PBEsol predicts that rhombohedral In6AlSb6As (space group R3m, #160) (at 2 GPa) has a V/N of 31.6 Å3/atom.
PET-OMAD-S (machine-learned potential) predicts that rhombohedral Ba3Be3As2PH3 (space group R3, #146) (+1.6% biaxial strain in the (10-10) plane) has a V/N of 17.9 Å3/atom.
rev-vdW-DF2 predicts that hexagonal W3TaSe8 (space group P-6m2, #187) has a V/N of 21.0 Å3/atom.
r²SCAN predicts that orthorhombic Na2WF6 (space group Immm, #71) has a V/N of 11.9 Å3/atom.
PBEsol predicts that rhombohedral InB6Sb7 (space group R3, #146) has a V/N of 19.8 Å3/atom.
HSE06+D3 predicts that cubic Ne (space group Im-3m, #229) (+1% biaxial strain in the (001) plane) (remark: doubtful: two programs disagree under rVV10) has a V/N of 18.1 Å3/atom.
BEEF-vdW predicts that cubic PtBiS (space group P213, #198) has a V/N of 22.4 Å3/atom.
PET-MAD-S 1.6 (machine-learned potential) gives orthorhombic ordered In0.8Al0.2P0.4Sb0.6 (space group Imm2, #44) a V/N of 29.8 Å3/atom.
LDA gives InAl4BP6 (space group Cm) a V/N of 19.2 Å3/atom.
r²SCAN gives tetragonal NdPd2Ge2 (space group I4/mmm, #139) a V/N of 19.0 Å3/atom.
PET-OMAD-S (machine-learned potential) predicts that orthorhombic Ba3Sr3Zn2CdIn3 (space group Imm2, #44) has a V/N of 33.0 Å3/atom.
GFN1-xTB (tight binding) predicts that rhombohedral ordered In0.8Al0.2P0.8As0.2 (space group R3m, #160) (-1% biaxial strain in the (11-20) plane) has a V/N of 25.3 Å3/atom.
PBEsol predicts that B4P3Sb (space group Amm2) has a V/N of 13.1 Å3/atom.
PBEsol predicts that tetragonal LiMnBi (space group P4/nmm, #129) (remark: not the ground state) has a V/N of 22.9 Å3/atom.
PBEsol predicts that monoclinic Cd4ZnHgSe5Te (space group Cm, #8) has a V/N of 28.3 Å3/atom.
rVV10 gives C22H14N2 (space group P21/c) (at 2 GPa) a V/N of 8.3 Å3/atom. In experiments on C22H14N2 (P21/c) at ambient pressure, the volume is 9.59 Å³/atom (293 K, diffraction).
HSE06 predicts that delafossite ScCuO2 (space group R-3m, #166) (+1.5% biaxial strain in the (11-20) plane) has a V/N of 13.1 Å3/atom. Experiment gives unstrained ScCuO2 (R-3m) a volume of 12.75 Å³/atom (diffraction).
PBEsol predicts that orthorhombic NbV2Sn (space group Ama2, #40) has a V/N of 16.0 Å3/atom.
MS0 gives hexagonal AgAlO2 (space group P63/mmc, #194) (+1.2% biaxial strain in the (11-20) plane) a V/N of 11.2 Å3/atom. When unstrained AgAlO2 (P63/mmc) is measured, the volume is 11.09 Å³/atom (diffraction).
EAM (force field) gives γ′-Ni3Al (+0.8% uniaxial strain along [111]) a V/N of 11.1 Å3/atom.
PBEsol gives NiAu3In (space group I4mm) (at 20 GPa) a V/N of 14.8 Å3/atom.
r²SCAN gives monoclinic ordered Sc0.25Ga0.5Al0.25N (space group Pm, #6) (at 6 GPa) a V/N of 11.5 Å3/atom.
r²SCAN+D3(BJ) gives triclinic C11H20N2O3 (space group P1, #1) (remark: doubtful: the cell isn't fully relaxed) a V/N of 8.1 Å3/atom. Measurements on it find a volume of 8.64 Å³/atom (298 K, diffraction).
HSE06 gives BaPbNCl (space group Pmm2) (at 6 GPa) a V/N of 24.0 Å3/atom.